Simulation summary

| Crystal | Space group | Case | experimental value | Method | Remark | Result |
|---|---|---|---|---|---|---|
| ReHfS2Se2 | P-6m2, #187 | (0001)-plane biaxial strain: +3.6%, cell clamped out of plane | - | DFT-PBE | - | mean density of states in a window of roughly ±0.2 eV centred on EF 0.348 states/eV per atom |
| SnIn2AgAu4 | Pmm2, #25 | - | - | PET-OMAD-S (machine-learned potential) | - | mean atomic volume 20 Å³ per atom |
| Ru3VZr2Si3 | Amm2, #38 | - | - | DFT-PBEsol | - | a-axis lattice constant 3.635 angstrom; unit-cell parameter b 11.09 angstrom; c 6.612 angstrom; density 7.739 g/cc; mean NN distance 2.503 angstrom |
| Ni9Pt2Fe | Cmmm, #65 | +1.5% (001) biaxial strain | - | EAM (force field) | - | mean atomic volume 11 Å³ per atom |
| ZnGeSe2 | R-3m, #166 | - | - | DFT (LDA) | without LO-TO splitting | highest Γ-point phonon frequency 188 cm^-1 |
| Mo2SSe3 | - | 2D slab, uniaxial strain εyy = +2%, y in-plane and ⊥ shortest lattice vector | - | Stillinger-Weber (force field) | - | elastic strain energy 3.748 meV per atom; in-plane uniaxial stress (+ tensile, − compressive) 1.938 N/m |
| InScLu2N4 | I-4m2, #119 | -2.25% (110) biaxial strain | - | SCAN | - | calculated Eg^dir 0.801 eV |
| 1T-HfSe2 | P-3m1 | -0.5% uniaxial strain along [11-20] | unstrained HfSe2 (1T, P-3m1): smallest direct gap 2.02 eV (reflectivity) | GW (G₀W₀@PBE) | - | calculated Eg^dir 2.077 eV |
| TiZrPb2O6 | Pmm2, #25 | +1% (100) biaxial strain | - | DFT-PBEsol | - | mean atomic volume 14 Å³ per atom |
| TaLaO4 | P-4m2, #115 | lattice fixed to that of YTaO4 | - | DFT-PBE | - | mean NN distance 2.151 angstrom; ⟨d⟩ from the La site to its 4 NNs 2.284 angstrom |
| Ge5SiN8 | R-3m, #166 | [1-100] axis strained uniaxially by -3.6% | - | DFT (LDA) | - | calculated energy band gap 1.7 eV |
| GaBAsP | R3m, #160 | - | - | rev-vdW-DF2 | - | min. optical phonon freq. at Γ (imag. as negative) 98.55 cm^-1 |
| BiZnCu6 | Pmm2, #25 | -1% (010) biaxial strain | - | DFT-PBE | - | mean atomic volume 15 Å³ per atom |
| MoWO2S2 | P-6m2, #187 | pressure: 4 GPa | - | vdW-DF2 | - | mean density of states in a window of roughly ±0.2 eV centred on EF 0.168 states/eV per atom |
| NiCoGeSi | Pm, #6 | (001)-plane biaxial strain: +2%, cell clamped out of plane | - | PET-OMat-S (machine-learned potential) | - | elastic strain energy 11.20 meV per atom; direction-averaged in-plane stress σip (positive for tension) 6.760 GPa |
| Fe2PCl | - | sheet, +1% uniaxial strain along a shortest lattice vector, other dimensions held | - | DFT-PBE | - | magnetization M 1.3 Bohr magnetons per atom |